We ran DFT-HSE06 on Sn<sub>2</sub>Ge<sub>3</sub>Se<sub>2</sub>Te<sub>3</sub> [C2/m, #12] and found that its calculated E<sub>g</sub> (direct) is 0.356 eV.
When In7Te10 [R32] (at 4.5 GPa) is calculated with evGW0@PBEsol, the calculated E<sub>g</sub> (direct) is 1.615 eV.
When germanium(IV) oxide (GeO<sub>2</sub>) [P2<sub>1</sub>/c, #14] (constrained to the TiO<sub>2</sub> lattice) is calculated with optB86b-vdW+U, the calculated E<sub>g</sub> (direct) is 0.714 eV. In experiments on unstrained GeO2 (rutile, P42/mnm), the band gap is 4.6 eV (single crystal, spectroscopic ellipsometry).
We ran DFT-r2SCAN on TaNb<sub>2</sub>VO<sub>10</sub> [Cm, #8] (at p = 6 GPa) and found that its calculated E<sub>g</sub> (direct) is 1.647 eV.
We ran TASK on Sr<sub>3</sub>AsClBr<sub>2</sub> [P4/mmm, #123] (+0.5% (001) biaxial strain) and found that its calculated E<sub>g</sub> (direct) is 2.869 eV.
When C14H14N4O4 [P-1] (-1.5% biaxial strain in the (001) plane) is calculated with HSE06+D3(BJ), the calculated E<sub>g</sub> (direct) is 3.221 eV.
When magnesium tetraboride (MgB<sub>4</sub>) [Pnma, #62] (+1.2% (001) biaxial strain) is calculated with DFT-HSE06, the calculated E<sub>g</sub> (direct) is 1.035 eV, the harmonic mean of the directional hole effective masses is 0.236 m0, the elastic strain energy is 2.459 meV per atom and the mean biaxial stress (tension positive) is 3.767 GPa.
We ran HISS+SOC on C4H20B4I2N2O6 [P-1] (at 3 GPa) and found that its calculated E<sub>g</sub> (direct) is 4.576 eV.
When CFN [Pmmn, #59] is calculated with r2SCANh, the calculated E<sub>g</sub> (direct) is 7.087 eV.
When Ag<sub>2</sub>BaNb<sub>2</sub>O<sub>7</sub> [I4/mmm, #139] is calculated with TASK, the calculated E<sub>g</sub> (direct) is 2.431 eV.
We ran GW (G0W0@r2SCAN) on Bi2WO6 [C2/m] (-1.5% uniaxial strain along [010]) and found that its calculated E<sub>g</sub> (direct) is 3.450 eV.
We ran GW (G0W0@PBE) on hafnium(IV) silicate (HfSiO<sub>4</sub>) [F-43m, #216] (uniaxial strain ∥ [110]: +2.4%, transverse dimensions constant) and found that its calculated E<sub>g</sub> (direct) is 6.983 eV.
We ran M06-HF on CH<sub>4</sub>N<sub>2</sub>O [Pnma, #62] and found that its calculated E<sub>g</sub> (direct) is 12.45 eV.
We ran DFT-HSE06 on ordered Rb0.25Li0.75InH [Pm] and found that its calculated E<sub>g</sub> (direct) is 0.667 eV.
We ran rSCAN on TiSnPtS6 [P3m1] (+0.8% biaxial strain in the (0001) plane) and found that its calculated E<sub>g</sub> (direct) is 0.547 eV.
We ran DFT-HSE06 on YBiO<sub>2</sub>Te [P2<sub>1</sub>/m, #11] (constrained to the LaBiO<sub>2</sub>Te lattice) and found that its calculated E<sub>g</sub> (direct) is 2.269 eV and its median photon energy of the optical transitions is 4.577 eV.
We ran DFT-HSE06 on Rb2AgRhF6 [Fm-3m] and found that its calculated E<sub>g</sub> (direct) is 3.858 eV.
We ran DFT-HSE06 on BaLuTe2H [P4/mmm] (on the lattice of BaLuTe2F) and found that its calculated E<sub>g</sub> (direct) is 1.611 eV, its VRH shear modulus G is 25.25 GPa, its E<sub>VRH</sub> is 61.85 GPa, its c<sub>33</sub> is 74.47 GPa, its c<sub>44</sub> is 16.48 GPa and its ν<sub>H</sub> is 0.224.
We ran r2SCAN50 on AgAlS2 [R3m] and found that its calculated E<sub>g</sub> (direct) is 5.478 eV and its median photon energy of the optical transitions is 9.884 eV. When AgAlS2 (I-42d) is measured, the band gap is 3.13 eV (single crystal, room-temperature gap).
We ran DFT-HSE06 on Al<sub>3</sub>Si<sub>5</sub>N<sub>9</sub>O [Pbcm, #57] and found that its calculated E<sub>g</sub> (direct) is 2.988 eV.
We ran DFT-PBEsol on Cs<sub>2</sub>GeCl<sub>2</sub>At<sub>2</sub> [I4/mmm, #139] and found that its calculated E<sub>g</sub> (direct) is 1.455 eV.
We ran DFT-HSE06 on MgHg<sub>3</sub>STe<sub>3</sub> [Pmm2, #25] and found that its calculated E<sub>g</sub> (direct) is 0.541 eV.
We ran MGGAC on C<sub>54</sub>H<sub>58</sub>Si<sub>2</sub> [P-1, #2] and found that its calculated E<sub>g</sub> (direct) is 0.889 eV.
We ran DFT-HSE06 on Pb<sub>3</sub>CdSe<sub>4</sub> [P4/mmm, #123] (uniaxially strained by -1.5% along [110]) and found that its calculated E<sub>g</sub> (direct) is 0.681 eV.
We ran ωB97X on C<sub>2</sub>H<sub>6</sub>I<sub>5</sub>SeTa [Cmc2<sub>1</sub>, #36] and found that its calculated E<sub>g</sub> (direct) is 6.389 eV.
We ran DFT-HSE06 on BaOsGeO6 [P312] (+1.2% shear strain between [1-100] and [11-20]) and found that its calculated E<sub>g</sub> (direct) is 1.574 eV, its elastic strain energy is 0.396 meV per atom and its shearing stress is 0.726 GPa.
When CsCuSe [P6<sub>3</sub>/mmc, #194] (constrained to the TlCuSe lattice) is calculated with QSGW, the calculated E<sub>g</sub> (direct) is 3.069 eV.
We ran CAM-B3LYP on ZrPt2S6 [C2/m] (-0.5% uniaxial strain along [010]) and found that its calculated E<sub>g</sub> (direct) is 4.780 eV.
We ran DFT-PBEsol on Ga<sub>4</sub>B<sub>3</sub>As<sub>7</sub> [R3m, #160] (-2% (0001) biaxial strain) (remark: doubtful: the gap is so narrow that the bands may be crossed or inverted) and found that its calculated E<sub>g</sub> (direct) is 0.313 eV.
When the cesium gold bromide CsAuBr2 [P4/nmm, No. 129] is calculated with DFT-HSE06, the calculated E<sub>g</sub> (direct) is 2.109 eV and the harmonic mean of the directional hole effective masses is 1.094 m0.
When B<sub>8</sub>P<sub>6</sub>SbAs [Amm2, #38] (uniaxially strained by -3.6% along [001]) is calculated with GW (G0W0@r2SCAN), the calculated E<sub>g</sub> (direct) is 1.367 eV.
We ran SCAN0 on chalcopyrite copper thiogallate (uniaxial strain ∥ [110]: -3%, transverse dimensions constant) and found that its calculated E<sub>g</sub> (direct) is 3.219 eV. Experiment gives unstrained CuGaS2 (chalcopyrite, I-42d) a band gap of 2.53 eV (298 K, direct).